HSE06 hybrid DFT run on scandium(III) oxide [R-3c] finished: calculated direct band gap = 6.18 eV; vs expt.: Sc2O3 (Ia-3): band gap 6.0 eV (approximate)
HSE06 hybrid DFT run on YZrF7 [P2_1] finished: calculated direct band gap = 8.43 eV
HSE06 hybrid DFT run on Bi4Si3O12 [I-43d] finished: calculated direct band gap = 5.39 eV; vs expt.: optical gap 4.35 eV (single crystal, transmission cut-off wavelength)
HSE06 hybrid DFT run on NaBaMg2Cl7 [Imma] finished: calculated direct band gap = 6.38 eV, calculated electronic band gap Eg with SOC included = 6.23 eV
HSE06 hybrid DFT run on Nd4O5Se [P-3m1] (remark: 4f levels left out) finished: calculated direct band gap = 3.65 eV
HSE06 hybrid DFT run on monoclinic copper germanium sulphide finished: calculated direct band gap = 1.23 eV, calculated electronic band gap Eg with SOC included = 1.22 eV; vs expt.: band gap 1.59 eV (exciton photoluminescence)
HSE06+D3 run on ScSbO2S [Pnma] finished: calculated direct band gap = 2.43 eV, crystal density = 4.83 g/cm3
HSE06 hybrid DFT run on Mg5In4Ga4Se17 [I-4] finished: calculated direct band gap = 2.36 eV, calculated electronic band gap Eg with SOC included = 2.24 eV
HSE06 hybrid DFT run on Bi2Te2S [P-3c1] finished: calculated direct band gap = 0.96 eV; vs expt.: Bi2Te2S (R-3m): band gap 0.22 eV (polycrystal, from the Seebeck coefficient against temperature)
r2SCAN meta-GGA run on TlCaReO5 [Cmcm] finished: calculated direct band gap = 2.26 eV
HSE06 hybrid DFT run on Na3SbTe3 [P2_13] finished: calculated direct band gap = 2.13 eV
r2SCAN meta-GGA run on Be2SiC2 [Pmm2] finished: calculated direct band gap = 0.89 eV